Calculated properties

Crystal	Symmetry	System	Method	Remark	Result	experiment
MgLaNi₂Si₂	P3̄m1	neutral antisite magnesium on the lanthanum sublattice (MgLa), 24-atom supercell	DFT-PBEsol	-	mean density of states in a window of roughly ±0.4 eV centred on EF 0.552 states/eV per atom	-
SrPd₃CuB	P6/mmm	indium incorporated on the palladium sublattice (InPd), 1 of 18 replaced	DFT-PBEsol	-	mean density of states in a window of roughly ±0.4 eV centred on EF 0.341 states/eV per atom	-
Ni₄ZnAl₃(110) surface	P4/mmm	t_film = 8.1 Å	SevenNet-0 (machine-learned potential)	-	γ_surf 1.2 J/m2	-
Sc₃Zr	P6̄m2	hafnium incorporated on the zirconium sublattice (HfZr), 1 of 9 replaced	r2SCAN+SOC	doubtful: it includes the strain energy of another functional's geometry	substitutional energy 0.0 eV	-
clinopyroxene NaMnGe₂O₆	-	-	DFT-r2SCAN	-	max. atomic spin moment ms 3.459 μB	ordered moment = 1.92 μB (for Mn, 3 K, neutron powder diffraction)
orthorhombic cadmium diphosphide	-	aluminum incorporated on the cadmium sublattice (AlCd), 1 of 8 replaced	DFT-r2SCAN	-	calculated largest spacing between adjacent energy levels near the Fermi level 1.384 eV; calculated energy gap between occupied and unoccupied states 0.000 eV	undoped CdP2 (P43212): band gap = 2.06 eV (single crystal, 300 K)
ordered Cd₀.₆Zn₀.₄S₀.₄Te₀.₆	Imm2	-	r2SCAN+rVV10	-	conduction-band effective mass 0.11 m0	-
spinel zinc gallate	Fd3̄m	-	DFT-HSE06	-	calculated largest spacing between adjacent energy levels near the Fermi level 4.414 eV; calculated energy gap between occupied and unoccupied states 4.414 eV	-
HfMo₃S₄Te₂Se₂	Cm	-	DFT-PBEsol	-	mean density of states in a window of roughly ±0.4 eV centred on EF 0.414 states/eV per atom; excess enthalpy over a mechanical mixture of Imm2 Hf₂S₂TeSe and Imm2 Mo₂S₂TeSe 25.84 meV/atom	-
Nb₃Cr₃C	Fd3̄m	titanium incorporated on the niobium sublattice (TiNb), 1 of 12 replaced	DFT-HSE06	-	substitutional energy -0.2 eV	-
Ni₂GaSi	P4/mmm	-	MS-PBEl	doubtful: it includes the strain energy of another functional's geometry	enthalpy of formation -0.4 eV per atom	-
Au3Cu	Pmmn	-	DFT-HSE06	-	mean density of states in a window of roughly ±0.2 eV centred on EF 0.238 states/eV per atom	-
BaSrNiO4	Cmcm	-	PET-OMat-S (machine-learned potential)	-	modulus of rigidity (Hill average) 41.86 GPa; Young's modulus (Voigt–Reuss–Hill average) 108.4 GPa; maximum phonon frequency at Γ (simulation cell) 463.2 cm-1; excess enthalpy over a mechanical mixture of I4/mmm Ba₂NiO₄ and I4/mmm Sr₂NiO₄ 15.60 meV/atom; VRH Poisson's ratio 0.294; polycrystalline longitudinal sound velocity 5.027 km/s	-
Rh₂CuAl₃	P4/mmm	-	DFT-PBEsol	-	lowest optical phonon frequency at Γ (imaginary shown as negative) 113.1 cm-1	-
MnAl	P4/mmm	Bi substituting for Mn, 25% Bi	HISS	-	mean density of states in a window of roughly ±0.4 eV centred on EF 0.361 states/eV per atom; spin polarization near the Fermi level -22.27 %; total spin moment ms of the cell 11.63 μB; max. atomic spin moment ms 4.148 μB	-
CdO	Fm-3m	Bi substituting for Cd, 1 in 16	optB86b-vdW	doubtful: it includes the strain energy of another functional's geometry	substitutional energy 0.2 eV	-